Computed values

K2NiF4-type Ca2GeO4 (I4/mmm)
functional: DFT-r2SCAN
hole mass in the heaviest direction: 2.33 mₑ
holes' distance to the next band at their edge: 0.25 eV
electrons' least distance to the next band, among the states near their edge: 1.47 eV
holes' least distance to the next band, among the states near their edge: 0.16 eV

anatase-type ZrO2 (I41/amd)
functional: DFT-r2SCAN
static dielectric constant: 15.1
experiment: ZrO2 (phase not stated): static permittivity 25 (gate dielectric)

cubic InWO3 (Pm-3m), wavelength: 633, thickness: 10
functional: DFT-PBEsol
redness a* less yellowness b*: -4

orthorhombic Ca3AsN
functional: DFT-r2SCAN
hole mass in the heaviest direction: 0.60 mₑ
holes' distance to the next band at their edge: 0.03 eV
electrons' least distance to the next band, among the states near their edge: 0.00 eV
holes' least distance to the next band, among the states near their edge: 0.00 eV
distance from the electrons' edge to the other spin's: 0.00 eV
distance from the holes' edge to the other spin's: 0.00 eV

GaRhO3 (R-3), gap: HSE06, wavelength: 589, thickness: 500
functional: r²SCAN with independent particles and HSE06's gap, where absorption reaches 1 per μm
remark: by direct transitions alone, 0.04 eV above the indirect gap
photon energy at which absorption reaches 1 per μm: 3.39 eV

orthorhombic Li4Ta2O5 (Pmma)
functional: r²SCAN+rVV10
computed Kane energy of the transition across the least direct gap: 0.49 eV

HgTiO3 (R3c)
functional: an independent-particle absorption spectrum (r²SCAN, shifted to HSE06's gap)
birefringence at 589 nm: 0.189
refractive index at 589 nm: 2.64
computed height of the onset of absorption above the band gap: 0.76 eV

orthorhombic NaCuZrS3 (Cmcm)
functional: r²SCAN+rVV10
formation energy: -1.42 eV per atom

orthorhombic Li3YBi2 (Pmn21)
functional: r²SCAN with spin-orbit coupling
valley splitting of the valence edge in r2SCAN: 0.000 meV

tetragonal LiPtH2 (P4/mmm)
functional: isotropic Eliashberg theory in PBEsol
superconducting temperature by isotropic Eliashberg theory: 4.6 K

NaCdSb (Pnma)
functional: r²SCAN, averaged at 300 K
mean hole mass: 0.52 mₑ

tetragonal SrOsSi3 (I4mm)
functional: DFT-r2SCAN
density: 6.54 g/cm³
cohesive energy: 5.15 eV/atom
states at Fermi level: 0.369 per eV per atom

orthorhombic SrAuCd (Pnma)
functional: DFT-r2SCAN
volume: 26.1 Å³ per atom

malayaite (CaSnSiO5)
functional: DFT-HSE06
computed least direct gap: 5.46 eV
density: 4.51 g/cm³
energy above competing phases: 3 meV/atom
experiment: density 4.3 g/cm³ (malayaite)

orthorhombic LiMgH3 (Pna21)
functional: DFT-r2SCAN
volume: 9.2 Å³ per atom

tetragonal MgAl2GeAs4 (I-4)
functional: r²SCAN+rVV10
computed Kane energy of the transition across the least direct gap: 4.06 eV

ThNi5 (P6/mmm)
functional: DFT-r2SCAN
spin polarisation of the current: 9 %
lowest plasma frequency of any direction: 3.44 eV
highest plasma frequency of any direction: 4.15 eV
resistivity times mean free path: 12.2 10⁻¹⁶ Ω m²
resistivity times mean free path, along the best axis: 9.5 10⁻¹⁶ Ω m²
resistivity times mean free path, along the worst axis: 14.1 10⁻¹⁶ Ω m²

trigonal Na6SnSb (P-3m1)
functional: DFT-r2SCAN
formation energy: -0.37 eV per atom

wurtzite BeO
functional: r²SCAN, of the electrons alone, at long wavelengths
refractive index: 1.717
birefringence: 0.016
experiment: refractive index 1.724 (at 589 nm), size of the birefringence 0.015 (bromellite, at 589 nm)

hexagonal LiSr(CO3)F (P-6)
functional: DFT-r2SCAN
magnetic moment: 0.00 μB per atom

cubic MgMn3N (Pm-3m)
functional: DFT-r2SCAN
remark: the magnetic order is undecided
largest atomic moment: 3.13 μB
magnetisation: 0.00 T
size of the spin polarisation at Fermi level: 0.0 %
lead of parallel spins over the best other order: -1.8 meV per magnetic atom

Sc2NH2 (P-3m1)
functional: DFT-r2SCAN
energy above competing phases: 5 meV/atom

LuIr2BeB (Cmcm)
functional: DFT-r2SCAN
formation energy: -0.78 eV per atom

rhombohedral K2MoAs2 (R-3)
functional: r²SCAN, from the Fermi surface
mean plasma frequency: 1.86 eV

tetragonal TiO(SO4) (P4/n)
functional: r²SCAN+rVV10
magnetic moment: 0.00 μB per atom

orthorhombic K2AlHTe2 (Ibam)
functional: r²SCAN+rVV10
computed least direct gap: 2.13 eV

poyarkovite (Hg3OCl)
functional: DFT-r2SCAN
density: 9.30 g/cm³
energy above competing phases: -7 meV/atom
cohesive energy: 1.57 eV/atom
experiment: density 9.5 g/cm³ (poyarkovite, natural mineral specimen, specific gravity)

tetragonal RbHS (P4/nmm)
functional: r²SCAN+rVV10
volume: 22.7 Å³ per atom

Cd6In5 (P4/mmm)
functional: PBEsol with the coupling to phonons
Sommerfeld coefficient γ: 17.09 mJ/(mol K²)

Li2Sn5 (P4/mbm), compare: mixture
functional: DFT-PBEsol
volume in PBEsol: 22.96 Å³ per atom
formation energy in PBEsol: -0.222 eV per atom
experiment: volume 23.56 Å³/atom (diffraction)

cubic Ti3CdN (Pm-3m)
functional: DFT-PBEsol
formation energy: -0.92 eV per atom

hexagonal Ti3PdC2 (P63/mmc)
functional: DFT-r2SCAN
volume: 12.2 Å³ per atom